When InBNP (P3m1) is calculated with rev-vdW-DF2, the cell length a is 2.923 Å, the length of lattice vector c is 14.94 Å, the density ρ is 5.126 g/cm^3 and the mean NN distance is 2.083 Å.

When Co10B4CTe (I422) (-2% (001) biaxial strain) is calculated with PBE, the cell length a is 5.256 Å, the length of lattice vector c is 10.65 Å, the density ρ is 8.718 g/cm^3, the mean NN distance is 2.032 Å, the min. C–1NN distance is 2.078 Å and the longest C–neighbour distance in the first coordination sphere is 2.078 Å.

When Ti3MoSi3Ge (Pm) (-1% (001) biaxial strain) is calculated with PBEsol, the cell length a is 4.402 Å, the b is 3.457 Å, the length of lattice vector c is 7.605 Å, the density ρ is 5.689 g/cm^3, the mean NN distance is 2.552 Å and the min. Ti–1NN distance is 2.512 Å.

We ran PBE+U on Ag2NiMn3O8 (P63mc) and found that its cell length a is 5.944 Å and its length of lattice vector c is 10.60 Å.

When AlB2N3 (Fmm2) (at 1.5 GPa) is calculated with rev-vdW-DF2, the cell length a is 2.677 Å, the b is 6.476 Å, the length of lattice vector c is 14.31 Å, the density ρ is 2.427 g/cm^3, the mean NN distance is 1.495 Å and the min. B–1NN distance is 1.428 Å.

We ran PBE on Ho4Co3Ga16 (P4/mmm) and found that its cell length a is 6.017 Å and its length of lattice vector c is 11.09 Å.

When BaSrTi2O6 (Cm) (-0.5% uniaxial strain along [100]) is calculated with PBEsol, the cell length a is 5.567 Å, the b is 5.578 Å, the length of lattice vector c is 7.926 Å, the density ρ is 5.623 g/cm^3, the mean NN distance is 2.058 Å and the min. Sr–1NN distance is 2.671 Å.

We ran rev-vdW-DF2 on SnGeO2 (P4/nmm) (+1.5% (001) biaxial strain) and found that its cell length a is 3.785 Å, its length of lattice vector c is 9.143 Å, its density ρ is 5.662 g/cm^3, its mean NN distance is 2.179 Å, its min. O–1NN distance is 2.126 Å and its longest O–neighbour distance in the first coordination sphere is 2.233 Å.

We ran LDA on Pt2S2SeTe (Cm) ([100] axis strained uniaxially by -2%) and found that its cell length a is 11.21 Å, its b is 3.751 Å, its length of lattice vector c is 6.432 Å, its density ρ is 9.699 g/cm^3, its mean NN distance is 2.450 Å and its min. Te–1NN distance is 2.623 Å.

When Ti4ZnSnN2 (P-6m2) (-0.5% (0001) biaxial strain) is calculated with LDA, the cell length a is 3.003 Å, the length of lattice vector c is 13.27 Å, the density ρ is 6.464 g/cm^3, the mean NN distance is 2.242 Å, the min. N–1NN distance is 2.044 Å and the longest N–neighbour distance in the first coordination sphere is 2.072 Å.

When α-ZrSi (Pnma) (-0.75% (010) biaxial strain) is calculated with PBE, the cell length a is 6.965 Å, the b is 3.826 Å, the length of lattice vector c is 5.282 Å, the density ρ is 5.630 g/cm^3, the mean NN distance is 2.608 Å and the min. Si–1NN distance is 2.477 Å. Measurements on ZrSi (Pnma) find a = 6.968, b = 3.778, c = 5.291 Å (diffraction, on the paper's own axes). Measurements on unstrained ZrSi (Pnma) find a density of 5.6 g/cm³.

When PtNi3Si4 (Pm) is calculated with PBEsol, the cell length a is 5.218 Å, the b is 3.406 Å, the length of lattice vector c is 5.670 Å, the density ρ is 7.966 g/cm^3, the mean NN distance is 2.299 Å and the conventional-cell β is 90.24 deg.